Simulation summary

Task: estimate the DFT-HSE06 result for Mg$_{In}$ (site 2 of 2) in In$_{3}$Ga$_{2}$AlAs$_{6}$ (P2, No. 3) (substituted fraction x = 1/6).
Answer: calculated largest spacing between adjacent energy levels near the Fermi level 0.989 eV and calculated ε(lowest unoccupied) − ε(highest occupied) 0.000 eV

Task: estimate the DFT-r2SCAN result for Zn substituting for Cd in K2CaCdSb2 (P-4m2) (1 in 4).
Answer: calculated largest spacing between adjacent energy levels near the Fermi level 1.084 eV and calculated ε(lowest unoccupied) − ε(highest occupied) 1.084 eV

Q: What does HISS give for rhombohedral perovskite potassium niobate?
A: The calculated largest spacing between adjacent energy levels near the Fermi level is 4.218 eV and the calculated ε(lowest unoccupied) − ε(highest occupied) is 4.218 eV.

Q: What does DFT-HSE06 give for In3Ga2P5 (C2)?
A: The calculated largest spacing between adjacent energy levels near the Fermi level is 1.812 eV and the calculated ε(lowest unoccupied) − ε(highest occupied) is 1.812 eV.

Task: estimate the DFT-HSE06 result for neutral Cd$_{i}$ in Cd$_{4}$Zn$_{2}$Se$_{5}$Te (Cm, No. 8) (supercell of 36 atoms).
Answer: calculated largest spacing between adjacent energy levels near the Fermi level 0.544 eV and calculated ε(lowest unoccupied) − ε(highest occupied) 0.065 eV

Q: What does DFT-HSE06 give for Ta$_{Ag}$ in chalcopyrite silver indium selenide (substituted fraction x = 1/8) (remark: doubtful: the moment doesn't fit the electron count, so bands are partly filled on this k-mesh)?
A: The calculated largest spacing between adjacent energy levels near the Fermi level is 0.563 eV, the calculated ε(lowest unoccupied) − ε(highest occupied) is 0.000 eV, the total spin moment m$_{s}$ of the cell is 1.25 μB and the largest single-site spin moment (m$_{max}$) is 0.656 μB.
When undoped AgInSe2 (I-42d) is measured, the band gap is 1.2 eV (powder, optical band gap).

Q: What does DFT-HSE06 give for W$_{Ge}$ in germanium diselenide (I$\bar{4}$2d, No. 122) (substituted fraction x = 1/10)?
A: The calculated largest spacing between adjacent energy levels near the Fermi level is 1.273 eV and the calculated ε(lowest unoccupied) − ε(highest occupied) is 1.273 eV.
When undoped GeSe2 (amorphous) is measured, the optical gap is 2.2 eV (optical absorption).

Task: estimate the HSE06+D3(BJ) result for GeNO2 (Pm).
Answer: calculated largest spacing between adjacent energy levels near the Fermi level 4.982 eV and calculated ε(lowest unoccupied) − ε(highest occupied) 4.982 eV

Task: estimate the DFT-HSE06 result for Re$_{Mg}$ in wurtzite-derived Mg$_{2}$PN$_{3}$ (substituted fraction x = 1/16).
Answer: calculated largest spacing between adjacent energy levels near the Fermi level 2.076 eV, calculated ε(lowest unoccupied) − ε(highest occupied) 2.076 eV and total spin moment m$_{s}$ of the cell 3 μB
As measured, undoped Mg2PN3 (Cmc21) has a band gap of 5.0 eV (powder, diffuse reflectance).

Q: What does DFT-PBEsol give for Sb$_{Ag}$ in 2H delafossite silver aluminate (substituted fraction x = 1/8)?
A: The calculated largest spacing between adjacent energy levels near the Fermi level is 0.735 eV and the calculated ε(lowest unoccupied) − ε(highest occupied) is 0.000 eV.
In experiments on undoped AgAlO2 (β, cristobalite type), the band gap is 2.95 eV.

Task: estimate the DD-RSH-CAM result for LaBiAl2O6 (Imm2).
Answer: calculated largest spacing between adjacent energy levels near the Fermi level 5.614 eV and calculated ε(lowest unoccupied) − ε(highest occupied) 5.614 eV

Task: estimate the TM result for As substituting for O (next to 5 Li and 1 Nb) in Li3NbO4 (I-43m) (1 in 16).
Answer: calculated largest spacing between adjacent energy levels near the Fermi level 1.256 eV and calculated ε(lowest unoccupied) − ε(highest occupied) 0.655 eV

Task: estimate the DFT-HSE06 result for Cd$_{3}$ZnS$_{3}$Te (P1, No. 1).
Answer: calculated largest spacing between adjacent energy levels near the Fermi level 1.446 eV and calculated ε(lowest unoccupied) − ε(highest occupied) 1.446 eV

Q: What does r²SCAN-L give for Bi substituting for Ti (5-fold site) in HfTi2GeO8 (Cm) (1 in 6)?
A: The calculated largest spacing between adjacent energy levels near the Fermi level is 1.411 eV and the calculated ε(lowest unoccupied) − ε(highest occupied) is 0.371 eV.

Task: estimate the SCAN+rVV10 result for NaLi$_{2}$LaBi$_{2}$ (C2/m, No. 12).
Answer: calculated largest spacing between adjacent energy levels near the Fermi level 0.302 eV and calculated ε(lowest unoccupied) − ε(highest occupied) 0.302 eV

Task: estimate the PBEsol+D3(BJ) result for Ga$_{In}$ in corundum-type indium(III) sulfide (substituted fraction x = 1/12).
Answer: calculated largest spacing between adjacent energy levels near the Fermi level 0.256 eV and calculated ε(lowest unoccupied) − ε(highest occupied) 0.256 eV
Measurements on undoped In2S3 (β, I41/amd) find a band gap of 2.0 eV.

Task: estimate the DFT-HSE06 result for Al substituting for Ge in CdGePAs (C2) (1 in 10).
Answer: calculated largest spacing between adjacent energy levels near the Fermi level 1.094 eV and calculated ε(lowest unoccupied) − ε(highest occupied) 0.000 eV

Task: estimate the CAM-B3LYP result for Sr3VSi2O8 (P-3m1).
Answer: calculated largest spacing between adjacent energy levels near the Fermi level 6.610 eV, calculated ε(lowest unoccupied) − ε(highest occupied) 6.610 eV and largest single-site spin moment (m$_{max}$) 2.400 μB

Q: What does HISS give for O$_{F}$ in TlMnAlF$_{6}$ (P312, No. 149) (substituted fraction x = 1/18)?
A: The calculated largest spacing between adjacent energy levels near the Fermi level is 4.343 eV, the calculated ε(lowest unoccupied) − ε(highest occupied) is 4.343 eV, the total spin moment m$_{s}$ of the cell is 14 μB and the largest single-site spin moment (m$_{max}$) is 4.483 μB.

Q: What does DFT-HSE06 give for I$_{Te}$ in Cd$_{5}$S$_{2}$Se$_{2}$Te (Cm, No. 8) (substituted fraction x = 1/4)?
A: The calculated largest spacing between adjacent energy levels near the Fermi level is 1.311 eV and the calculated ε(lowest unoccupied) − ε(highest occupied) is 0.000 eV.

Task: estimate the AK13 result for potassium uranate (I4/mmm, No. 139).
Answer: calculated largest spacing between adjacent energy levels near the Fermi level 2.017 eV and calculated ε(lowest unoccupied) − ε(highest occupied) 2.017 eV

Task: estimate the DFT-HSE06 result for AgHg$_{2}$AlS$_{4}$ (I$\bar{4}$2m, No. 121).
Answer: calculated largest spacing between adjacent energy levels near the Fermi level 1.594 eV and calculated ε(lowest unoccupied) − ε(highest occupied) 1.594 eV

Q: What does r²SCAN0 give for neutral v$_{Zr}$ (site 1 of 2) in Hf$_{3}$Zr$_{2}$S$_{9}$Se (P3m1, No. 156) (supercell of 45 atoms)?
A: The calculated largest spacing between adjacent energy levels near the Fermi level is 2.092 eV and the calculated ε(lowest unoccupied) − ε(highest occupied) is 2.092 eV.

Q: What does revPBE0 give for Cd$_{Ru}$ in B20 RuGe (substituted fraction x = 1/16) (remark: doubtful)?
A: The calculated largest spacing between adjacent energy levels near the Fermi level is 1.151 eV and the calculated ε(lowest unoccupied) − ε(highest occupied) is 1.151 eV.
Measurements on undoped RuGe (B20 cubic, P213) find a band gap of 0.15 eV (ceramic, electrical resistivity).

Q: What does DFT (LDA) give for As$_{P}$ in Ga$_{2}$PSb (I$\bar{4}$2d, No. 122) (substituted fraction x = 1/10)?
A: The calculated largest spacing between adjacent energy levels near the Fermi level is 0.514 eV and the calculated ε(lowest unoccupied) − ε(highest occupied) is 0.514 eV.

Task: estimate the DFT-r2SCAN result for Be$_{Zn}$ in 2H-zinc sulphide (substituted fraction x = 1/18).
Answer: calculated largest spacing between adjacent energy levels near the Fermi level 2.906 eV and calculated ε(lowest unoccupied) − ε(highest occupied) 2.906 eV
Measurements on undoped ZnS (2H, P63mc) find a band gap of 3.91 eV (2 K, gap at Gamma).

Q: What does DFT (LDA) give for neutral v$_{N}$ (site 5 of 6) in In$_{5}$GaN$_{6}$ (Cm, No. 8) (supercell of 36 atoms)?
A: The calculated largest spacing between adjacent energy levels near the Fermi level is 0.896 eV and the calculated ε(lowest unoccupied) − ε(highest occupied) is 0.000 eV.

Q: What does DFT-HSE06 give for Nb$_{Mg}$ in antifluorite magnesium germanide (Fm$\bar{3}$m, No. 225) (substituted fraction x = 1/32) (remark: doubtful: the moment doesn't fit the electron count, so bands are partly filled on this k-mesh)?
A: The calculated largest spacing between adjacent energy levels near the Fermi level is 0.230 eV, the calculated ε(lowest unoccupied) − ε(highest occupied) is 0.000 eV, the total spin moment m$_{s}$ of the cell is 2.25 μB and the largest single-site spin moment (m$_{max}$) is 1.283 μB.
Experimentally, undoped Mg2Ge (cubic, Fm-3m) has a band gap of 0.55 eV.

Q: What does BEEF-vdW give for Sn$_{Pb}$ in NiPbF$_{6}$ (R$\bar{3}$, No. 148) (substituted fraction x = 1/4)?
A: The calculated largest spacing between adjacent energy levels near the Fermi level is 0.904 eV and the calculated ε(lowest unoccupied) − ε(highest occupied) is 0.904 eV.

Q: What does vdW-DF give for Hg substituting for Al in GaAlPAs (Pmm2) (1 in 8)?
A: The calculated largest spacing between adjacent energy levels near the Fermi level is 1.225 eV and the calculated ε(lowest unoccupied) − ε(highest occupied) is 0.000 eV.

Q: What does DFT (LDA) give for Br$_{Cl}$ in Rb$_{2}$AgCrCl$_{6}$ (R$\bar{3}$, No. 148) (substituted fraction x = 1/18)?
A: The calculated largest spacing between adjacent energy levels near the Fermi level is 0.617 eV and the calculated ε(lowest unoccupied) − ε(highest occupied) is 0.617 eV.

Task: estimate the DFT-r2SCAN result for Pb$_{5}$CdSe$_{3}$Te$_{3}$ (P3m1, No. 156).
Answer: calculated largest spacing between adjacent energy levels near the Fermi level 0.848 eV and calculated ε(lowest unoccupied) − ε(highest occupied) 0.848 eV